β-quartz silica was studied in PBE (remark: without LO-TO splitting), where its highest optical phonon frequency at Γ equals 1163 cm-1. Measurements on SiO2 (P42/mnm) find a highest zone-centre phonon of 966.2 cm⁻¹ (Raman).

Within PET-OMat-S (machine-learned potential), HgCdTe2 in P3m1 (remark: without LO-TO splitting) is found to have a highest optical phonon frequency at Γ of 130 cm-1.